At the PBEsol+D3(BJ) level, Li2CuGaF6 (space group C2/m) (remark: doubtful: the cell is unstable against strain in DFT) shows a bulk modulus of 50 GPa.
According to DFT-HSE06, La2Ru2SiGe (space group Imma) has a volume of 22 Å³/atom.
According to DFT-PBEsol, ScInAl2N4 (space group P-4m2) has a formation energy of -1.1 eV/atom.
According to DFT-HSE06, Ta4Mo (space group R-3m) (+2.25% [11-20] uniaxial strain) has a calculated band gap of 0.0 eV.
According to PET-OMat-S (machine-learned potential), Pd5Sn (space group R32) has a volume of 16 Å³/atom.
At the DFT-PBEsol level, Ti3C2Ta (space group P6_3/mmc) shows a formation energy of -0.6 eV/atom.
At the DFT-r2SCAN level, Zr2WTi3 (space group R-3m) shows a volume of 19 Å³/atom.
At the DFT-r2SCAN level, CaAg2GaS4 (space group I-42m) (constrained to the SrAg2GaS4 lattice) shows a density of states within about 0.2 eV of the Fermi level of 0.337 states/eV per atom.
At the DFT-r2SCAN level, RhTeS2 (space group C2/m) (biaxial ε_∥ = +2.4%, (001) plane) shows a lowest optical phonon at the zone centre (negative if imaginary) of 53.56 cm⁻¹.
According to DFT-PBEsol, La3FeBi (space group R3m) (biaxial ε_∥ = -1%, (0001) plane) has a volume of 28 Å³/atom.
At the DFT-HSE06 level, V2MoO8 (space group Cmm2) (-1.5% [010] uniaxial strain) shows a calculated band gap of 2.3 eV.
According to PBEsol+D3(BJ), BeMg4Se5 (space group I-4) (constrained to the BeCd4Se5 lattice) has a calculated smallest direct gap of 2.220 eV.
At the DFT-PBEsol level, K2Au2ICl3 (space group Cm) shows a mean electron effective mass of 0.48 m_e.
According to r²SCAN+D3(BJ), wolframite-type ScTaO4 (space group P2/c) (+1% [100] uniaxial strain) has a lowest optical phonon at the zone centre (negative if imaginary) of 116.4 cm⁻¹, a mean electronic relative permittivity of 4.667 and a long-wavelength refractive index (mean over directions) of 2.160.
According to DFT-r2SCAN, GaAl3N3As (space group P3m1) (remark: doubtful: it includes the strain energy of another functional's geometry) has a formation energy of -1.1 eV/atom.
At the GLLB-SC level, ordered Ga0.5Al0.5As0.5Sb0.5 (space group Pmm2) shows a calculated smallest direct gap of 0.682 eV.
According to r²SCAN+D3(BJ), AlSe (space group R3m) has a calculated smallest direct gap of 2.702 eV.
At the DFT-HSE06 level, SrPtP (space group P6_3/mmc) shows a density of states within about 0.2 eV of the Fermi level of 0.386 states/eV per atom.
According to DFT-PBEsol, ZnSc2InN (space group P4/mmm) has a volume of 16 Å³/atom.
At the DFT (LDA) level, ZrS2 (space group P63mc) (-4.5% biaxial strain in the (0001) plane, other dimensions held) shows an energy relative to the unstrained cell of 53.55 meV/atom and a mean in-plane stress, positive in tension of -9.887 GPa.
At the DFT-PBEsol level, MgAl2TiO6 (space group R3) (-2.4% [0001] uniaxial strain) shows a calculated band gap of 3.4 eV.
According to DFT-PBEsol, TaMoAs2 (space group Imm2) (biaxial ε_∥ = -1%, (100) plane) has an electron-phonon coupling constant λ of 0.312 and an electrons' mean free path at 300 K of 7.877 nm.
According to DFT-PBEsol, MgTiAuCu (space group F-43m) has a bulk modulus of 123 GPa.
According to DFT-PBEsol, LiAlSe2 (space group P-3m1) has an elastic constant C13 of 18.16 GPa, an elastic constant C33 of 86.60 GPa, an elastic constant C44 of 24.00 GPa, a Poisson's ratio (Hill average) of 0.239, a longitudinal speed of sound in a polycrystal of 4.771 km/s and a transverse speed of sound in a polycrystal of 2.794 km/s.
According to SevenNet-l3i5+D3(BJ) (machine-learned potential), AcCuSO6 (space group P312) has a shear modulus (Hill average) of 42.40 GPa, a Young's modulus (Hill average) of 115.4 GPa, an elastic constant C11 of 215.8 GPa, an elastic constant C12 of 125.2 GPa, an elastic constant C13 of 91.71 GPa and an elastic constant C33 of 205.1 GPa.
According to SevenNet-0 (machine-learned potential), Nb3VGa2C2 (space group P3m1) has a volume of 14 Å³/atom.
When PtSi (Pnma) is measured, the formation enthalpy is -120 kJ/mol (298.15 K). At the MS1 level, PtSi (space group P4/nmm) shows a formation energy of -0.6 eV/atom.
According to DFT-PBEsol, HgO (space group R3m) has a density of states within about 0.2 eV of the Fermi level of 0.089 states/eV per atom.
At the DFT-PBEsol level, ordered Mg0.5Zn0.5SnO3 (space group Imm2) (remark: doubtful) shows a hole mass (harmonic mean over directions) of 1.321 m_e.
At the DFT (LDA) level, AuSn2 (space group Pnnm) shows a density of states within about 0.2 eV of the Fermi level of 0.344 states/eV per atom.
At the DFT-r2SCAN level, ordered Cd0.25Zn0.75Se0.25Te0.25S0.5 (space group Amm2) shows a hole mass (harmonic mean over directions) of 0.302 m_e, a highest zone-centre vibration of the computed cell of 291.4 cm⁻¹ and an energy of mixing from CdZn3SeTe3 and CdZn3SeS3 in the Amm2 structure of 5.315 meV/atom.
In experiments on unstrained BiAsO4 (β, I41/a), the refractive index is 2.2 (at 589 nm, only one index listed). At the DFT-PBEsol level, BiAsO4 (space group I4_1/a) (biaxial ε_∥ = -1%, (110) plane) shows a lowest optical phonon at the zone centre (negative if imaginary) of 80.26 cm⁻¹, a mean electronic relative permittivity of 5.535 and a long-wavelength refractive index (mean over directions) of 2.353.